{"formula": "orthorhombic W₂CrCN₂", "sg": "Amm2, no. 38", "case": "under uniaxial strain of -1% in the [100] direction", "xc": "DFT (PBE)", "volume [Å³ per atom]": 9.6}
{"formula": "rhombohedral FeCrO₃", "sg": "R3c, no. 161", "case": "biaxially strained by +2% in the (0001) plane", "xc": "DFT (PBE)", "calculated band gap [eV]": 0.57, "expt.": "unstrained FeCrO3 (alloy, R-3c): band gap 1.67 eV (diffuse reflectance at room temperature)"}
{"formula": "hexagonal SiGe", "sg": "P6₃/mmc, no. 194", "xc": "DFT (LDA)", "density of states within about 0.2 eV of the Fermi level [states/eV per atom]": 0.368}
{"formula": "tetragonal PdLi₂H₄", "sg": "I4/mmm, no. 139", "case": "biaxially strained by -3% in the (001) plane", "xc": "DFT (PBE)", "energy relative to the unstrained cell [meV/atom]": 5.614, "mean in-plane stress, positive in tension [GPa]": -3.050}
{"formula": "BiTaC2", "sg": "R3m", "xc": "PBE+D3(BJ)", "density [g/cm³]": 9.277, "mean distance to the nearest neighbour [Å]": 2.121, "lattice constant a [Å]": 3.463, "mean distance from the Bi site to its 3 nearest neighbours [Å]": 2.305}
{"formula": "tetragonal ZnCuMn₂", "sg": "P4/mmm, no. 123", "xc": "SevenNet-0 (machine-learned potential)", "bulk modulus [GPa]": 67}
{"formula": "antiperovskite Na₃OCl", "case": "biaxially strained by +2% in the (111) plane", "xc": "PET-OMAD-S (machine-learned potential)", "energy relative to the unstrained cell [meV/atom]": 2.802, "mean in-plane stress, positive in tension [GPa]": 1.236}
{"formula": "tetragonal LaNaCs₂Cl₆", "sg": "P4/mmm, no. 123", "case": "at 8 GPa", "xc": "DFT (PBEsol)", "electron effective mass [electron masses]": 1.01}
{"formula": "AlBN2", "sg": "P-6m2", "xc": "DFT (LDA)", "formation energy [eV per atom]": -0.66}
{"formula": "cubic AlCoNb₂", "sg": "F4̄3m, no. 216", "xc": "DFT (LDA)", "density of states within about 0.2 eV of the Fermi level [states/eV per atom]": 1.721, "mean Fermi velocity [10⁵ m/s]": 2.047, "largest spin moment on one atom [μB]": 0.000}
{"formula": "cubic NbCsSe₃", "sg": "Pm3̄m, no. 221", "xc": "SevenNet-0 (machine-learned potential)", "bulk modulus [GPa]": 57}
{"formula": "tetragonal Cu₂Pt", "sg": "I4/mmm, no. 139", "xc": "DFT (PBE)", "density of states within about 0.2 eV of the Fermi level [states/eV per atom]": 0.367, "mean Fermi velocity [10⁵ m/s]": 7.928}
{"formula": "trigonal Ca₆O₄SeS", "sg": "P3̄m1, no. 164", "xc": "RPBE", "remark": "doubtful: it includes the strain energy of another functional's geometry", "formation energy [eV per atom]": -2.36}
{"formula": "L12 Cu₃Pd", "sg": "Pm3̄m, no. 221", "xc": "DFT (PBE)", "density of states within about 0.2 eV of the Fermi level [states/eV per atom]": 0.378, "mean Fermi velocity [10⁵ m/s]": 6.233, "shear modulus (Hill average) [GPa]": 49.33, "Young's modulus (Hill average) [GPa]": 133.1, "elastic constant C11 [GPa]": 185.8, "elastic constant C12 [GPa]": 127.8}
{"formula": "monoclinic TiCrCN", "sg": "Cm, no. 8", "case": "uniaxial strain ∥ [010]: +3.6%, transverse dimensions constant", "xc": "PET-OMat-S (machine-learned potential)", "energy relative to the unstrained cell [meV/atom]": 15.41, "uniaxial stress, positive in tension [GPa]": 15.47}
{"formula": "rutile TiO₂", "sg": "P4₂/mnm, no. 136", "case": "biaxially strained by +0.5% in the (001) plane", "xc": "DFT (r2SCAN)", "static dielectric constant": 796.7, "expt.": "unstrained TiO2 (rutile, P42/mnm): static permittivity 114 (powder state)"}
{"formula": "rhombohedral Al₂GaIn₂P₅", "sg": "R3m, no. 160", "xc": "GFN1-xTB (tight binding)", "shear modulus (Hill average) [GPa]": 31.59, "Young's modulus (Hill average) [GPa]": 82.30, "elastic constant C11 [GPa]": 116.2, "elastic constant C12 [GPa]": 48.78, "elastic constant C13 [GPa]": 41.67, "elastic constant C33 [GPa]": 129.1}
{"formula": "orthorhombic Sn₂HfPb₃O₉", "sg": "Cmmm, no. 65", "xc": "DFT (r2SCAN)", "volume [Å³ per atom]": 13.7}
{"formula": "trigonal Al₂LuScO₆", "sg": "P3̄m1, no. 164", "xc": "MACE-MPA-0 (machine-learned potential)", "shear modulus (Hill average) [GPa]": 97.77, "Young's modulus (Hill average) [GPa]": 249.0, "elastic constant C11 [GPa]": 289.8, "elastic constant C12 [GPa]": 128.8, "elastic constant C13 [GPa]": 136.0, "elastic constant C33 [GPa]": 268.1}
{"formula": "orthorhombic NbPb₂ScO₆", "sg": "Pmm2, no. 25", "case": "biaxially strained by -1.5% in the (010) plane", "xc": "SevenNet-l3i5 (machine-learned potential)", "energy relative to the unstrained cell [meV/atom]": 3.852, "mean in-plane stress, positive in tension [GPa]": -2.969}
{"formula": "tetragonal NbLaSr₂O₆", "sg": "P4/mmm, no. 123", "xc": "DFT (PBE)", "density [g/cm³]": 5.072, "mean distance to the nearest neighbour [Å]": 2.271, "lattice constant a [Å]": 4.356, "lattice constant c [Å]": 8.679, "mean distance from the La site to its 6 nearest neighbours [Å]": 2.265}
{"formula": "trigonal InCuAu", "sg": "P3m1, no. 156", "xc": "RPBE", "formation energy [eV per atom]": 0.02}
{"formula": "monoclinic Pd₂GeSi", "sg": "Cm, no. 8", "xc": "DFT (PBEsol)", "density of states within about 0.4 eV of the Fermi level [states/eV per atom]": 0.257}
{"formula": "tetragonal Al₈Cu₄Y", "sg": "I4/mmm, no. 139", "case": "biaxially strained by +2% in the (100) plane", "xc": "optB88-vdW", "density of states within about 0.4 eV of the Fermi level [states/eV per atom]": 0.285}
{"formula": "NbSnS2Se2", "sg": "P3m1", "xc": "PBE+D3(BJ)", "formation energy [eV per atom]": -0.57}
{"formula": "Hg₆Si₂O₇", "case": "nanosheet", "xc": "DFT (PBE)", "ionization energy [eV]": 5.58}
{"formula": "L21 FeNi₂Si", "xc": "DFT (r2SCAN)", "magnetic moment [μB per atom]": 0.87}
{"formula": "Cd2SnMgO4", "sg": "P4mm", "xc": "r2SCAN+D3(BJ)", "formation energy [eV per atom]": -1.46}
{"formula": "trigonal Ga₂PAs", "sg": "P3m1, no. 156", "case": "biaxially strained by -3% in the (101̄0) plane", "xc": "PBE+D3", "lowest optical phonon at the zone centre (negative if imaginary) [cm⁻¹]": 52.90}
{"formula": "monoclinic SiCO₄", "sg": "P2₁, no. 4", "case": "biaxially strained by -2.4% in the (001) plane", "xc": "DFT (PBEsol)", "energy relative to the unstrained cell [meV/atom]": 5.929, "mean in-plane stress, positive in tension [GPa]": -3.635}
{"formula": "orthorhombic FeS₂", "sg": "Pnnm, no. 58", "case": "using the FeSe₂ cell parameters", "xc": "DFT (PBEsol)", "electron effective mass [electron masses]": 1.54}
{"formula": "MoWS₄", "case": "nanosheet, uniaxial strain εxx = -2%, x ∥ shortest lattice vector", "xc": "HSE06@PBE", "electron affinity [eV]": 3.53}